Calculated properties

InN₂Sc (space group No. 65) / B3LYP / computed band gap: 2.8 eV
C₅Hf₂Ta₃ (space group No. 12) / GGA-PBEsol / computed band gap: 0.0 eV
β-quartz silica, +2% biaxial strain in the (0001) plane, other dimensions held / HSE06@PBE / computed band gap: 7.2 eV [experimental value: unstrained SiO2 (amorphous): band gap 8.9 eV (approximate)]
SnGeSeS3 (space group P1) / HSE06@PBE / computed band gap: 2.7 eV
cesium tin chloride (space group No. 221), on the lattice of CsSnBr3 / HSE / computed band gap: 2.1 eV [experimental value: unstrained CsSnCl3 (cubic perovskite, Pm-3m): band gap 2.83 eV (powder, 300 K, UV-visible diffuse reflectance)]
Co₄Ni₃Si₄Ta (space group No. 6) / GGA-PBE / computed band gap: 0.0 eV
Ruddlesden-Popper strontium orthostannate (space group No. 139), +1.5% biaxial strain in the (001) plane / GW (G0W0 from PBE) / computed band gap: 4.0 eV [experimental value: unstrained Sr2SnO4 (Cmce): optical gap 4.6 eV (roughly, at an unstated temperature, by optical absorption)]
N₃Nb₂Ti (space group No. 123), on the lattice of HfNb2N3 / r²SCAN / computed band gap: 0.0 eV
Si₅Sn (space group No. 156) / r²SCAN / computed band gap: 0.2 eV
S₃Se₂Sn₅ (space group No. 44) / HSE / computed band gap: 0.3 eV [experimental value: SnS0.60Se0.40 (alloy, Pnma): band gap 1.13 eV (nanostructure, diffuse reflectance)]
2H-WSSe (space group P63mc), +1.5% shear strain between [1-100] and [11-20] / DFT-LDA / computed band gap: 0.7 eV [experimental value: WSSe (P3m1): optical gap 1.89 eV (film, 1 layer, 4 K, reflectance contrast and photoluminescence)]
YScAlN3 (space group P3m1), -2.4% uniaxial strain along [1-100] / GW (G0W0 from LDA) / computed band gap: 1.1 eV
AgZn (space group No. 166) / PBE+D3(BJ) / computed band gap: 0.0 eV [experimental value: AgZn (phase not stated): band gap 0 eV (metallic, no gap)]
PdTi₂Zn (space group No. 123) / r²SCAN / computed band gap: 0.0 eV
AlBGa₂N₄ (space group No. 6) / GGA-PBE / computed band gap: 2.6 eV
Zn3SSe2 (space group Cmc21) / HSE06@PBE / computed band gap: 2.7 eV
Au4Cu2Pd3Sn3 (space group P3m1) / DFT-LDA / computed band gap: 0.0 eV
K₄P₃ (space group No. 63), on the lattice of K4As3 / GGA-PBEsol / computed band gap: 0.0 eV
lead zirconate (space group No. 38) / AM05 / computed band gap: 2.6 eV
HfSnO4 (space group Cmmm), -0.8% biaxial strain in the (010) plane / revPBE / computed band gap: 2.6 eV
AlAs₄In₃ (space group No. 8), -1.5% biaxial strain in the (001) plane / mBJ / computed band gap: 1.1 eV
Mg₄Pb₄S₇Se (space group No. 8) / DFT-LDA / computed band gap: 1.2 eV
GeSi₂ (space group No. 164), +1% biaxial strain in the (0001) plane / GW (G0W0 from PBEsol) / computed band gap: 0.8 eV
cotunnite-type thorium dioxide / DFT-LDA / computed band gap: 3.3 eV [experimental value: ThO2 (fluorite (cubic), Fm-3m): band gap 5.4 eV (single crystal, spectroscopic ellipsometry)]